Simulation summary

cubic indium germanate [Fd$\bar{3}$m, No. 227] by LAK -> computed maximum gap around the Fermi energy 2.318 eV, computed energy separation between the highest filled and lowest empty states 2.318 eV [experiment: In2Ge2O7 (C2/m): band gap = 4.43 eV]
trigonal ZnCdSSe [P3m1, No. 156], point defect H$_\text{i}^{0}$, cell size N$_{atoms}$ = 36 by PBE+D3(BJ) -> computed maximum gap around the Fermi energy 0.624 eV, computed energy separation between the highest filled and lowest empty states 0.000 eV [experiment: Cd0.5Zn0.5S0.5Se0.5 (wurtzite, P63mc): band gap = 2.45 eV (film, 300 K, optical transmission)]
orthorhombic Ge$_2$N$_2$O [Cmc2$_1$, No. 36], point defect Li$_\text{i}^{0}$, cell size N$_{atoms}$ = 30 by PBE -> computed maximum gap around the Fermi energy 2.224 eV, computed energy separation between the highest filled and lowest empty states 0.000 eV
cubic carbon [Fd$\bar{3}$m, No. 227], point defect Li$_\text{i}^{0}$, cell size N$_{atoms}$ = 32 by LDA -> computed maximum gap around the Fermi energy 4.125 eV, computed energy separation between the highest filled and lowest empty states 0.000 eV [experiment: undoped C (diamond, Fd-3m): band gap = 5.3 eV (300 K)]
orthorhombic ZnNa$_2$Se$_2$ [Ibam, No. 72] by r2SCAN -> computed maximum gap around the Fermi energy 2.436 eV, computed energy separation between the highest filled and lowest empty states 2.436 eV [experiment: band gap = 2.9 eV (powder, diffuse reflectance)]
Bi2Te2Se, sheet by TPSS -> computed maximum gap around the Fermi energy 0.929 eV, computed energy separation between the highest filled and lowest empty states 0.929 eV
tetragonal In$_2$CuAgS$_4$ [I$\bar{4}$, No. 82], point defect V$_\text{In}^{0}$ (site 1 of 2), cell size N$_{atoms}$ = 32 by RPBE+D3 -> computed maximum gap around the Fermi energy 0.454 eV, computed energy separation between the highest filled and lowest empty states 0.000 eV
trigonal MoW$_3$Se$_5$Te$_3$ [P3m1, No. 156], point defect V$_\text{Te}^{0}$ (site 1 of 3), cell size N$_{atoms}$ = 36 by r2SCAN+rVV10 -> computed maximum gap around the Fermi energy 0.493 eV, computed energy separation between the highest filled and lowest empty states 0.493 eV
orthorhombic SnGeSi$_2$O$_8$ [Cmm2, No. 35], point defect V$_\text{Si}^{0}$ (site 1 of 2), cell size N$_{atoms}$ = 24 by HSE06 -> computed maximum gap around the Fermi energy 2.655 eV, computed energy separation between the highest filled and lowest empty states 0.079 eV, total spin moment m$_s$ of the cell 4 μB, highest spin moment of any atom 0.562 μB
CuPt-ordered Ga$_2$PAs by GLLB-SC -> computed maximum gap around the Fermi energy 1.802 eV, computed energy separation between the highest filled and lowest empty states 1.802 eV [experiment: Ga2PAs (alloy, F-43m): band gap = 2.0 eV (300 K)]
MoV$_2$O$_8$, point defect Hf$_\text{V}$ (site 2 of 2) in a sheet, substitution level 1/6 by HSE06 (remark: doubtful) -> computed maximum gap around the Fermi energy 2.775 eV
monoclinic MoW$_2$S$_5$Te [Cm, No. 8], point defect V$_\text{S}^{0}$ (site 2 of 5), cell size N$_{atoms}$ = 27 by PBE0@PBE -> computed maximum gap around the Fermi energy 1.561 eV, computed energy separation between the highest filled and lowest empty states 1.561 eV
trigonal Zn$_3$CdS$_2$Se$_2$ [P3m1, No. 156], point defect V$_\text{Se}^{0}$ (next to 3 Cd and 1 Zn), cell size N$_{atoms}$ = 32 by HSE06@PBE -> computed maximum gap around the Fermi energy 2.352 eV, computed energy separation between the highest filled and lowest empty states 2.352 eV
2H-tungsten diselenide, point defect Br$_\text{Se}$, biaxial ε$_∥$ = +1% on (0001), 6.25% Br by PBE+D3(BJ) -> computed maximum gap around the Fermi energy 0.604 eV, computed energy separation between the highest filled and lowest empty states 0.000 eV [experiment: undoped WSe2 (2H, P63/mmc): band gap = 1.2 eV]
ZrTi3O8 [Pm], Hf substituting for Ti (site 1 of 3), 1 in 6 by LAK -> computed maximum gap around the Fermi energy 3.462 eV, computed energy separation between the highest filled and lowest empty states 3.462 eV
hexagonal MoWO$_4$ [P$\bar{6}$m2, No. 187] by PBE0@PBE -> computed maximum gap around the Fermi energy 1.841 eV, computed energy separation between the highest filled and lowest empty states 1.841 eV
rhombohedral GaInO$_3$ [R32, No. 155] by PBE0@PBE -> computed maximum gap around the Fermi energy 3.950 eV, computed energy separation between the highest filled and lowest empty states 3.950 eV [experiment: GaInO3 (β-Ga2O3 type, C2/m): band gap = 3.3 eV (approximate)]
Sb$_2$Ge$_3$O$_9$, point defect Si$_\text{Ge}$ in a sheet, substitution level 1/6 by HSE06@PBE -> computed maximum gap around the Fermi energy 5.629 eV, computed energy separation between the highest filled and lowest empty states 5.629 eV
aluminum nitride by LDA -> computed maximum gap around the Fermi energy 4.395 eV, computed energy separation between the highest filled and lowest empty states 4.395 eV [experiment: band gap = 6.0 eV (wurtzite, 300 K)]
monoclinic Cd$_2$Mg$_2$SeTe$_3$ [C2, No. 5] by PBEsol -> computed maximum gap around the Fermi energy 1.367 eV, computed energy separation between the highest filled and lowest empty states 1.367 eV
trigonal Cd$_2$SSe [P3m1, No. 156] by r2SCAN -> computed maximum gap around the Fermi energy 1.038 eV, computed energy separation between the highest filled and lowest empty states 1.038 eV
tetragonal NbTaK$_2$O$_6$ [P4/mmm, No. 123] by PBEsol -> computed maximum gap around the Fermi energy 1.565 eV, computed energy separation between the highest filled and lowest empty states 1.565 eV [experiment: KTa0.5Nb0.5O3 (alloy): band gap = 3.6 eV]
tetragonal SnGeO$_4$ [P$\bar{4}$2$_1$m, No. 113] by PBE -> computed maximum gap around the Fermi energy 1.024 eV, computed energy separation between the highest filled and lowest empty states 1.024 eV
MgSiO3 [C2/m] by mBJ -> computed maximum gap around the Fermi energy 6.371 eV, computed energy separation between the highest filled and lowest empty states 6.371 eV [experiment: MgSiO3 (enstatite, Pbca): band gap = 8.8 eV (300 K, normal-incidence specular reflectance)]